Calculated properties

Within HSE06@PBE, Zn3S2Se (P3m1, No. 156) (-1.2% (11-20) biaxial strain) is found to have a calculated direct band gap of 2.480 eV. chalcopyrite silver gallium sulfide (I-42d, No. 122) (biaxially strained by +2% in the (001) plane, cell otherwise fixed) was studied in HSE06@PBE, where its calculated direct band gap equals 2.004 eV. In the lab, unstrained AgGaS2 (I-42d) shows a band gap of 2.56 eV. Within HSE06@PBE, delta-gallium selenide is found to have a calculated direct band gap of 1.546 eV. In the lab, GaSe (P63mc) shows a band gap of 2.3 eV (film, 3 layers, 77 K, scanning tunnelling spectroscopy). Within rev-vdW-DF2, GeBi4Te7 (P-3m1, No. 164) is found to have a calculated direct band gap of 0.432 eV. As measured, it has a band gap of 0.22 eV (0 K).